| formula | space group | functional | result | measured |
|---|---|---|---|---|
| DyLuS3 | R3 | DFT-r2SCAN | ΔEf -2.3 eV per atom | - |
| MnBeB | P-62m | DFT-PBE | total magnetic moment per atom 0.0 μB/atom | - |
| Ti2Cu4Sn3 | P3m1 | DFT-r2SCAN | ρ_calc 7.31 g/cm3; energy above the lowest-energy combination of other phases 96 meV atom⁻¹; energy of cohesion 3.93 eV per atom; DOS at EF 0.53 per eV per atom | - |
| beta-CuBr | P63mc | r2SCAN+rVV10 | ΔEf -0.3 eV per atom | CuBr (sphalerite, F-43m): formation enthalpy -25.1 kcal/mol (298 K) |
| FOV | Pca2_1 | r2SCAN+rVV10 | theoretical Eg (direct) 0.17 eV | - |
| HSSi | R-3 | DFT-r2SCAN | total magnetic moment per atom 0.0 μB/atom | - |
| BaO3Ru | P6_3/mmc | DFT-r2SCAN | mean atomic volume 14 Å³/atom | BaO3Ru (R-3m): volume 13.78 Å³/atom (diffraction) |
| I7La3 | P-3 | r2SCAN+rVV10 | mean atomic volume 42 Å³/atom | - |
| SrRu2As2 | I4/mmm | DFT-PBEsol | ρ_calc 7.67 g/cm3; DOS at EF 0.33 per eV per atom | - |
| Ta3TeI4Br3 | P3m1 | r2SCAN+rVV10 | ρ_calc 7.12 g/cm3; energy above the lowest-energy combination of other phases -8 meV atom⁻¹; energy of cohesion 4.17 eV per atom | - |
| Be4Cu2S3 | P-4m2 | DFT-PBE | ρ_calc 3.42 g/cm3; energy above the lowest-energy combination of other phases 262 meV atom⁻¹; energy of cohesion 3.94 eV per atom; DOS at EF 0.26 per eV per atom | - |
| O6SrTa2 | P4/mmm | DFT-r2SCAN | ΔEf -3.3 eV per atom | - |
| CaCl3Na3 | Pm-3m | DFT-HSE06 | theoretical bandgap 0.1 eV | - |
| BaCaCu | R-3m | DFT-r2SCAN | theoretical bandgap 0.0 eV | - |
| Eu2SiSe4 | P21 | r2SCAN+U, with Eu²⁺ and U = 5 eV | lowest-lying empty 4f level position calculated with r2SCAN + Hubbard U 9.9 eV; uppermost filled 4f level position calculated with r2SCAN + Hubbard U -0.3 eV | - |
| Co2O6SrTh | P1 | r2SCANh | ΔEf -2.5 eV per atom | - |
| InMgMnTe3 | P3m1 | r2SCAN+rVV10 | mean atomic volume 33 Å³/atom | - |
| Cl4K2Pd | C2/m | r2SCAN+rVV10 | mean atomic volume 27 Å³/atom | Cl4K2Pd (P4/mmm): volume 28.77 Å³/atom (diffraction) |
| La2CuNiO6 | P21/c | DFT-r2SCAN | site magnetic moment (max.) 0.91 Bohr magnetons; magnetic polarization J 0.06 T; spin polarization ratio at the Fermi energy (absolute value) 21 % | - |
| ScHS | P63/mmc | HSEsol | theoretical Eg (direct) 1.71 eV; ρ_calc 3.55 g/cm3; energy above the lowest-energy combination of other phases 59 meV atom⁻¹ | - |
| Br6MnNb | P312 | r2SCAN+U+rVV10 | mean atomic volume 29 Å³/atom | - |
| Cl4Li3Na | Pm-3m | PBE0 | ΔEf -1.9 eV per atom | - |
| BGdO3 | P-1 | DFT-r2SCAN | site magnetic moment (max.) 6.85 Bohr magnetons; magnetic polarization J 0.00 T; magnetic energy difference ΔE = E_other − EFM (lowest-energy other order) -1 meV per magnetic atom | BGdO3 (C2/c): saturation moment per atom 1.32 μB (powder, 2 K, magnetisation saturated in 9 T) |
| BiCs2F6Rb | Fm-3m | DFT-r2SCAN | ΔEf -2.8 eV per atom | - |
| AuF4Na | I4/mcm | DFT-PBE | total magnetic moment per atom 0.0 μB/atom | - |
| O3Pb2Rb2 | I2_13 | DFT-HSE06 | theoretical Eg (direct) 2.51 eV | - |
| HfLuO6Ta | Pc | DFT-r2SCAN | ρ_calc 9.91 g/cm3; energy of cohesion 7.54 eV per atom | - |
| K2NiF6 | Fm-3m | DFT-PBE | total magnetic moment per atom 0.0 μB/atom | - |
| CuGe2LaMn | I-4m2 | DFT-PBE | mean atomic volume 19 Å³/atom | - |
| Co2Cs5O7 | P-1 | r2SCAN+U | total magnetic moment per atom 0.0 μB/atom | - |
| NaPSr | P-62m | DFT-HSE06 | theoretical Eg (direct) 2.00 eV | - |
| Mg7ZrAu8 | Pm-3m | DFT-r2SCAN | theoretical bandgap 0.0 eV | - |